AlPN2, freestanding sheet, biaxial strain ε_∥ = +0.8%; GGA-PBE; CBM effective mass 0.29 m_e
Pb4C3Ge (P-43m, no. 215); r²SCAN (remark: without LO-TO splitting); top zone-centre optical mode 463 cm^-1
ReMoO6 (Pmm2), -1.5% uniaxial strain along [010]; GGA-PBEsol (remark: doubtful); ΔE vs. the undeformed cell 5.439 meV atom⁻¹
Ge2Y2Te5 (P-3m1, no. 164), +3% biaxial strain parallel to (0001), zero out-of-plane strain; GGA-PBE; calculated direct band gap 0.790 eV
ordered Zr0.75Ti0.25O2 (Amm2, no. 38), P = 4 GPa; GGA-PBEsol (remark: doubtful); m_h* (harmonic average over directions) 1.663 m_e
tetragonal BTO, -3% (100) biaxial strain; GGA-PBEsol; unit-cell edge length c 3.939 Å; mass per unit volume 6.319 g/cm3; mean nearest-neighbor separation 2.089 Å; shortest Ti–neighbor distance in the first coordination shell 1.880 Å; distance from titanium to the furthest atom in its first coordination sphere 2.059 Å; (100) out-of-plane strain 2.150 % [experimental value: unstrained BaTiO3 (P4mm): a = 3.998, c = 4.035 Å (295 K, powder XRD), density = 6.017 g/cm³]
Hg5Se2Te3 (R3m), +3% biaxial strain in the (001) plane; GGA-PBEsol; ΔE vs. the undeformed cell 13.19 meV atom⁻¹; mean in-plane stress σ_∥ (positive = tensile) 2.039 GPa
Tl2MnAlO4 (Imma, no. 74); PBE+U; ΔE_f -1.7 eV per atom
GaAlBi2 (P3m1); PET-OMAD-S (machine-learned potential) (remark: without LO-TO splitting); top zone-centre optical mode 272 cm^-1
ZrTiS4 (P-3m1), +1.8% shear strain between [0001] and [1-100]; optB88-vdW (remark: without LO-TO splitting); top zone-centre optical mode 358 cm^-1
Hf2ZrSnO8 (Pm, no. 6); GGA-PBEsol; ΔE_f -3.1 eV per atom
LaAlZrO5 (Amm2, no. 38), P = 6 GPa; r²SCAN (remark: doubtful); m_h* (harmonic average over directions) 4.571 m_e
Ga4Al2N3P3 (Cm, no. 8), -4.5% biaxial strain parallel to (100), zero out-of-plane strain; GGA-PBEsol; mean nearest-neighbor separation 2.011 Å; shortest Ga–neighbor distance in the first coordination shell 1.941 Å; distance from gallium to the furthest atom in its first coordination sphere 2.296 Å
ordered Al0.5In1.5O3 (R32, no. 155), R3-type order, 38% pairs of dissimilar atoms; r²SCAN; V/N 12 A^3/atom
potassium iodide, freestanding sheet, in the unit cell of TlI; GGA-PBE; ionization energy 5.8 eV
rock-salt CaO (Fm-3m); GW (G0W0@PBE); calculated direct band gap 6.353 eV [experimental value: smallest direct gap = 6.88 eV (NaCl type, single crystal, 2 K, direct gap at X point)]
wurtzite magnesium telluride, uniaxial strain ε = +3% along [1-100]; LDA; calculated E_g 2.2 eV [experimental value: unstrained MgTe (β, wurtzite, P63mc): band gap = 3.49 eV (direct)]
Nb6AsP5 (Cm, no. 8), uniaxial strain ε = +1% along [001]; GGA-PBE; distance from arsenic to the furthest atom in its first coordination sphere 2.619 Å; mean transverse strain ε_trans -0.332 %
AgNbS3 (R3, no. 146), R3-type order, 50% pairs of dissimilar atoms; r²SCAN; m_h* (harmonic average over directions) 1.053 m_e; configurational energy (R3c ordering taken as zero) -43.42 meV atom⁻¹
TaWC2 (C2/m, no. 12); MACE-MPA-0 (machine-learned potential); V/N 11 A^3/atom
TaWS4, freestanding sheet, uniaxially strained in-plane by +2.25%, normal to a shortest lattice vector, remaining dimensions unchanged; GGA-PBE; density of states within about 0.2 eV of the Fermi energy 0.393 states/eV per atom; ΔE vs. the undeformed cell 6.107 meV atom⁻¹; uniaxial membrane stress (negative in compression) 2.825 N/m
CuAlSSe (R3m, no. 160), -2.25% (11-20) biaxial strain; WC (remark: doubtful: the gap is so narrow that the bands may be crossed or inverted); calculated E_g 0.0 eV
Ca3Mn3SiGe2 (P63/mmc, no. 194); GGA-PBE; unit cell dimension a 4.379 Å; unit-cell edge length c 23.42 Å
GeO2 (I-4m2), -1% biaxial strain in the (100) plane; HSE06@PBE; calculated E_g 5.2 eV [experimental value: unstrained GeO2 (rutile, P42/mnm): band gap = 4.68 eV (10 K, optical absorption)]